Calculated properties

Formula	Space group	System	Functional	Result	measured
Ba2Cu2Cd2O5	#12	-	DFT-r2SCAN	electron effective mass m* 0.55 m₀	-
SnGeSTe	#6	-	TM	electron effective mass m* 0.31 m₀	-
Mg4TiSnO8	#2	-1.5% biaxial strain in the (001) plane	PET-OMat-S (machine-learned potential)	cell volume per atom 12.3 Å³/atom	-
As2Te5	#12	-1% biaxial strain in the (100) plane	r2SCAN+D3(BJ)	maximum first-shell Te–neighbour separation r_max 2.986 Å	-
Au4Ag3	Immm	-	EAM (force field)	bulk modulus K 143 GPa	-
S	#58	+0.8% biaxial strain in the (010) plane	r2SCAN+D3(BJ)	unit-cell parameter a 4.665 Å; b-axis length 9.083 Å; c lattice constant 14.65 Å; ρ 2.059 g/cm³; mean nearest-neighbor separation 2.050 Å; minimum first-shell coordination distance d_min of S 2.049 Å	S (Pnnm): a = 4.725, b = 9.104, c = 14.532 Å (diffraction, on the paper's own axes); unstrained S (cyclododecasulfur (S12), orthorhombic, Pnnm): density 2.02 g/cm³ (single crystal, X-ray)
CsLaSeTe	R3m	-	DFT (LDA)	directional harmonic mean hole mass ⟨1/mh*⟩⁻¹ 0.544 m₀	-
NbO2	#61	-	DFT-r2SCAN	mean density of states in a window of roughly ±0.4 eV centred on EF 0.539 states/eV per atom; ΔE relative to I41/a 75.88 meV atom⁻¹	-